PBEsol predicts that Ti2HgN2 (space group P4mm) (at 15 GPa) has a lattice constant a of 3.794 Å, a lattice constant c of 4.912 Å, a density of 7.618 g/cm³, a mean distance to the nearest neighbour of 1.987 Å, a shortest distance from Hg to its first shell of neighbours of 2.128 Å and a longest distance from Hg to its first shell of neighbours of 2.128 Å.
LDA predicts that CoMo (space group Pm-3m) (remark: doubtful: it includes the strain energy of another functional's geometry) has an energy of formation of 0.33 eV/atom.
PBEsol predicts that Sn2AgCu5 (space group Pmm2) has a density of states at the Fermi level of 0.256 states/eV per atom.
PBEsol gives NbTa3C4 (space group I4/mmm) (-2.25% [100] uniaxial strain) a theoretical band gap of 0.00 eV.
AM05 predicts that NbLuO4 (space group P2/c) has a theoretical smallest direct gap of 3.449 eV.
Stillinger-Weber (force field) predicts that CdHgSeTe (space group Pmm2) (+1.8% shear strain between [001] and [010]) has an energy relative to the unstrained cell of 0.753 meV/atom and a shear stress of 0.417 GPa.
r2SCAN predicts that ZrTiO4 (space group Pc) (remark: doubtful: it includes the strain energy of another functional's geometry) has an energy of formation of -3.57 eV/atom. In experiments on ZrTiO4 (orthorhombic alpha-PbO2 type, disordered, Pbcn), the formation enthalpy is -2015 kJ/mol, or -3.481 eV/atom (powder, 298 K, oxide-melt solution calorimetry with tabulated oxide enthalpies).
PBE0 gives SnSSe (space group Cc) (+0.8% uniaxial strain along [010]) a theoretical smallest direct gap of 3.231 eV.
PBEsol predicts that B1 ZrN (+0.75% [001] uniaxial strain) has a density of 7.361 g/cm³, a mean distance to the nearest neighbour of 2.275 Å, a shortest distance from N to its first shell of neighbours of 2.275 Å, a longest distance from N to its first shell of neighbours of 2.294 Å and a mean transverse strain of -0.118 %. In the lab, unstrained ZrN (Fm-3m) shows a density of 7.29 g/cm³.
PET-OMat-S (machine-learned potential) predicts that Sn2Cs2Cl3Br3 (space group P-4m2) has a lowest optical phonon at the zone centre (negative if imaginary) of -95.35 cm⁻¹.
r2SCAN predicts that SnNbSi4Ge6 (space group C222) (remark: doubtful: it includes the strain energy of another functional's geometry) has an energy of formation of 0.23 eV/atom.
PET-OMAD-S+D3(BJ) (machine-learned potential) gives zinc-blende GaN (space group F-43m) (remark: without LO-TO splitting) a top optical phonon of 545 cm-1. In the lab, it shows a highest zone-centre phonon of 552 cm⁻¹.
PET-OMat-S (machine-learned potential) predicts that PbTiSrBaO6 (space group Pmm2) has a volume of 14.8 Å³/atom.
PBEsol+U predicts that SnZrHf2O8 (space group Pmm2) has a mean electron mass of 0.43 m_e.
PET-OMat-S (machine-learned potential) predicts that AlPbAsSe (space group P4/mmm) has a lowest optical phonon at the zone centre (negative if imaginary) of -112.2 cm⁻¹.
LDA gives CaPbSb4O12 (space group P-31m) (+1% [1-100] uniaxial strain) a theoretical smallest direct gap of 2.602 eV.
PBE gives delta-WN a density of 15.83 g/cm³, a mean distance to the nearest neighbour of 2.205 Å, a lattice constant a of 2.871 Å, a lattice constant c of 2.907 Å and a mean distance from the W site to its 6 nearest neighbours of 2.205 Å. In the lab, it shows a density of 15940 kg/m³ (hexagonal) and a = 2.893, c = 2.826 Å (simple hexagonal, 298 K).
PBE predicts that Al3YN4 (space group Cmmm) (under biaxial strain of +1.5% in the (001) plane) has a theoretical band gap of 1.79 eV.
r2SCAN predicts that Pt6GeSi2 (space group P-6) (+2% [0001] uniaxial strain) has a lattice constant a of 6.489 Å, a lattice constant c of 3.689 Å, a density of 16.04 g/cm³, a mean distance to the nearest neighbour of 2.441 Å, a shortest distance from Ge to its first shell of neighbours of 2.407 Å and a longest distance from Ge to its first shell of neighbours of 2.407 Å.
vdW-DF-cx gives TaMoS2Te2 (space group P-6m2) a density of states within about 0.2 eV of the Fermi level of 0.770 states/eV per atom.
PET-OMAD-S (machine-learned potential) predicts that HfPtPd2Ge2 (space group P2/m) (+1.2% shear strain between [100] and [010]) has an energy relative to the unstrained cell of 0.326 meV/atom and a shear stress of 0.539 GPa.
PET-OMat-S (machine-learned potential) gives InPtMn (space group P63/mmc) an energy of formation of -0.25 eV/atom.
SevenNet-0+D3(BJ) (machine-learned potential) gives Mo2Se3Te (space group P3m1) (under biaxial strain of -1.2% in the (0001) plane) an energy relative to the unstrained cell of 3.836 meV/atom and a mean in-plane stress, positive in tension of -2.461 GPa.
PET-MAD-S 1.6+D3(BJ) (machine-learned potential) predicts that Al2InP3 (space group I-4m2) has a bulk modulus of 77 GPa.
PBEsol predicts that CrMoO6 (space group Imma) (at 4.5 GPa) has a volume of 12.8 Å³/atom.
PBE0@PBE gives HfSi3O8 (space group P2/m) a theoretical band gap of 4.49 eV.
PBEsol gives a two-dimensional (2D) nanosheet of ZrHfSe4 (uniaxial strain of +2.4% in the sheet plane, transverse to the shortest primitive vector) a hole mass (harmonic mean over directions) of 0.161 m_e, an energy relative to the unstrained cell of 4.471 meV/atom and a uniaxial stress, positive in tension of 1.546 N/m.
TPSS gives VTi3O8 (space group Cmmm) ((001) biaxial strain, ε∥ = +2.4%, ε⊥ = 0) (remark: doubtful) a density of states within about 0.4 eV of the Fermi level of 0.261 states/eV per atom and a spin polarisation near the Fermi level of 92.55 %.
rSCAN gives ZnMgO2 (space group Cmmm) a theoretical band gap of 2.57 eV. Experiment gives Mg0.5Zn0.5O (alloy) a band gap of 4.5 eV (film, metastable solid solution).
GLLB-SC predicts that a two-dimensional (2D) nanosheet of GaAl2InSe6 (biaxial in-plane strain ε = +3.6%) has a mean electron mass of 0.20 m_e.
PBE+SOC predicts that MgGePBi (space group R3m) (+0.8% uniaxial strain along [1-100]) has a mean Fermi velocity of 6.732 10⁵ m/s.
PBEsol predicts that CsRbPtI6 (space group F-43m) (remark: without LO-TO splitting) has a top optical phonon of 183 cm-1.